First-principles data

| Compound | Symmetry | Case | Theory | Remark | Result | experiment |
|---|---|---|---|---|---|---|
| Ag$_6$Al$_5$O$_{12}$Sc | P$\bar{3}$1m | - | DFT-PBEsol | - | mass per unit volume 6.210 g cm⁻³; mean nearest-neighbor separation 1.969 angstrom; lattice parameter a 5.080 angstrom; cell parameter along the c axis 12.20 angstrom; average nearest-neighbor distance at the 6-coordinate Sc site 2.080 angstrom | - |
| Ni$_2$STe | R3m | -1.2% (0001) biaxial strain | PBE+D3(BJ) | - | lattice parameter a 3.533 angstrom; cell parameter along the c axis 18.26 angstrom; mass per unit volume 6.992 g cm⁻³; mean nearest-neighbor separation 2.309 angstrom; min. Ni–1NN distance 2.159 angstrom; longest Ni–neighbour distance in the first coordination sphere 2.464 angstrom | - |
| HgPb$_4$Pd | I422 | - | AM05 | - | D(E) averaged from about 0.2 eV below to about 0.2 eV above E$_F$ 0.403 states/eV per atom | - |
| La$_2$MgO$_6$W | R$\bar{3}$ | - | DFT-r2SCAN | - | theoretical bandgap 0.32 eV | - |
| Ga3AlSb4 | P3m1 | - | PBE+D3 | doubtful: the gap is so narrow that the bands may be crossed or inverted | theoretical bandgap 0.05 eV | - |
| CoGe$_2$Ni | Pmn2$_1$ | - | DFT-PBEsol | - | E$_{form}$ -0.35 eV per atom | - |
| C$_3$Ge$_2$ | R3m | -3% (0001) biaxial strain | DFT (LDA) | - | strain energy 27.84 meV per atom; mean biaxial stress (tension positive) -14.64 GPa | - |
| Se$_5$V$_2$ | Pbam | under an applied pressure of 3 GPa | PET-OMat-S (machine-learned potential) | - | relative enthalpy ΔH vs. the I4/mmm polymorph -255.1 meV per atom | - |
| HfMg$_2$O$_8$Sn$_2$ | C2/m | - | MACE-MPA-0 (machine-learned potential) | - | lowest optical phonon frequency at Γ (imaginary shown as negative) 57.95 cm-1 | - |
| Ba$_3$O$_5$Ti | I4/mcm | +0.5% (110) biaxial strain | DFT-PBE | - | strain energy 0.259 meV per atom; mean biaxial stress (tension positive) 0.593 GPa | - |
| ZnTe | F-43m | - | PBEsol+D3(BJ) | - | volume per atom 27.8 A^3/atom | volume = 28.22 Å³/atom (diffraction) |
| Mo3ReS8 | P-6m2 | at 1.5 GPa | optB88-vdW | - | D(E) averaged from about 0.4 eV below to about 0.4 eV above E$_F$ 0.252 states/eV per atom | - |
| magnesium phosphide (Mg$_3$P$_2$) | P$\bar{3}$m1 | - | PW91 | - | bulk modulus 60 GPa | - |
| B$_8$CrW | C2/m | -1.5% (100) biaxial strain | PET-OMat-S (machine-learned potential) | - | strain energy 7.352 meV per atom; mean biaxial stress (tension positive) -9.907 GPa | - |
| W3TiS4Te4 | Pm | - | PBE+D3(BJ) | - | D(E) averaged from about 0.4 eV below to about 0.4 eV above E$_F$ 0.441 states/eV per atom | - |
| tantalum digermanide (TaGe$_2$) | Fddd | - | DFT-PBE | doubtful: it includes the strain energy of another functional's geometry | E$_{form}$ -0.12 eV per atom | - |
| silver sulfide (Ag$_2$S) | Pn$\bar{3}$m | - | PET-MAD-S 1.6 (machine-learned potential) | - | C$_{11}$ 44.08 GPa; C$_{12}$ 48.02 GPa; C$_{44}$ -2.68 GPa | - |
| GeSc2Se2Te2 | I-4m2 | - | DFT-r2SCAN | - | E$_{form}$ -1.12 eV per atom | - |
| AgAlNa$_4$Sn$_2$ | C2/m | uniaxial [001] strain of +1% | PET-OMAD-S (machine-learned potential) | - | volume per atom 26.1 A^3/atom | - |
| AgMo | Cmmm | uniaxial [001] strain of -1% | DFT (LDA) | doubtful | average Fermi velocity 5.098 10⁵ m/s | - |
| Al$_2$Ga$_3$P$_5$ | R3m | - | DFT-PBEsol | - | conduction-band effective mass 0.36 mₑ | - |
| hafnium monosilicide (HfSi) | Cmmm | - | DFT-r2SCAN | - | E$_{form}$ -0.45 eV per atom | HfSi (Pnma): formation enthalpy = -142 kJ/mol (298 K) |
| A15 Cr$_3$Ge | - | -1% (001) biaxial strain | PET-OMAD-S (machine-learned potential) | - | volume per atom 11.4 A^3/atom | - |
| antimony (Sb) | Im$\bar{3}$m | - | DFT-PBE | - | bulk modulus 60 GPa | Sb (R-3m): bulk modulus = 38.3 GPa (298 K) |
| lonsdaleite silicon | - | +2.4% (0001) biaxial strain | DFT (LDA) | without LO-TO splitting | ω$_{max}$(Γ) 496 cm-1 | unstrained Si (4-layer polytype, P63/mmc): highest zone-centre phonon = 516 cm⁻¹ (powder, Raman at room temperature) |
| Fe$_4$Mn$_3$O$_{12}$Tl | C2/m | - | PBE+U | - | lattice parameter a 10.65 angstrom; lattice parameter b 7.564 angstrom; cell parameter along the c axis 7.528 angstrom; β angle of the conventional unit cell 134.8 deg | - |
| t-zirconia | - | - | GW (G0W0@PBE) | - | theoretical lowest direct bandgap 5.594 eV | ZrO2 (tetragonal, P42/nmc): smallest direct gap = 5.87 eV (film, nanostructure, 5 nm layers in Al2O3 nanolaminate, Al2O3 absorption subtracted, optical transmission and reflection) |
| AlInSb$_2$ | P3m1 | ε$_{biax}$ = +2.4% in the (0001) plane, all other strains zero | DFT-PBE | - | lowest optical phonon frequency at Γ (imaginary shown as negative) 37.29 cm-1 | - |
| HfMoNb$_2$S$_4$Se$_4$ | - | atomically thin sheet | HSEsol | - | IP 6.21 eV | - |
| AlInSe$_2$ | Cm | uniaxial [100] strain of -1% | PBE+D3(BJ) | - | longest In–neighbour distance in the first coordination sphere 2.766 angstrom; average transverse strain 0.915 % | - |
| NbP$_2$Ta | Pmm2 | - | DFT-r2SCAN | - | D(E) averaged from about 0.2 eV below to about 0.2 eV above E$_F$ 0.167 states/eV per atom; average Fermi velocity 3.677 10⁵ m/s | - |
| Te$_8$TiW | P422 | - | PET-MAD-S 1.6 (machine-learned potential) | - | volume per atom 29.9 A^3/atom | - |